Sc<sub>3</sub>BrCl<sub>2</sub>I<sub>6</sub> (Cm) by HSE06+D3(BJ) → ΔE<sub>f</sub> -1.70 eV per atom
Mg<sub>2</sub>Ni<sub>3</sub>In (R-3m) by PET-OMat-S (machine-learned potential) → ΔE<sub>f</sub> -0.16 eV per atom
Sn4P5N3 (R3) by PET-OMAD-S (machine-learned potential) → ΔE<sub>f</sub> 0.12 eV per atom
CdAl<sub>2</sub>O<sub>4</sub> (Pnma) by SevenNet-0 (machine-learned potential) → ΔE<sub>f</sub> -2.43 eV per atom [experiment: CdAl2O4 (Fd-3m): formation enthalpy -1917 kJ/mol (298 K, Kubaschewski's thermochemical tables)]
CuGe<sub>2</sub>Bi<sub>3</sub> (Imm2) by PBEsol → ΔE<sub>f</sub> 0.26 eV per atom
In<sub>2</sub>Ga<sub>2</sub>SSe<sub>3</sub> (Cm) by r2SCAN+D3(BJ)-ATM+SOC → ΔE<sub>f</sub> -0.68 eV per atom
MgCd<sub>2</sub>STe<sub>2</sub> (C2) by WC (remark: doubtful: it includes the strain energy of another functional's geometry) → ΔE<sub>f</sub> -0.51 eV per atom
HgTl<sub>2</sub>SnI<sub>4</sub> (C2/m) by r2SCAN+SOC → ΔE<sub>f</sub> -0.63 eV per atom
SrLuAgS<sub>3</sub> (Cmcm) by r2SCAN → ΔE<sub>f</sub> -1.83 eV per atom
antiperovskite Mg<sub>3</sub>NP by PET-MAD-S 1.6 (machine-learned potential) → ΔE<sub>f</sub> -0.87 eV per atom
CaGa<sub>2</sub>Se<sub>4</sub> (P-42m) by TM → ΔE<sub>f</sub> -0.88 eV per atom
LaAuSe<sub>2</sub> (C2/m) by PBEsol → ΔE<sub>f</sub> -1.14 eV per atom
MgGa<sub>2</sub>HfO<sub>6</sub> (R3) by RPA@r2SCAN → ΔE<sub>f</sub> -2.75 eV per atom
Ba2MgP2 (Cmc21) by r2SCAN → ΔE<sub>f</sub> -1.20 eV per atom
ordered In0.25Ga0.25Al0.5As0.25P0.25Sb0.5 (#1) by r2SCAN → ΔE<sub>f</sub> -0.34 eV per atom
AlTaW<sub>4</sub> (Cmmm) by WC (remark: doubtful: it includes the strain energy of another functional's geometry) → ΔE<sub>f</sub> 0.02 eV per atom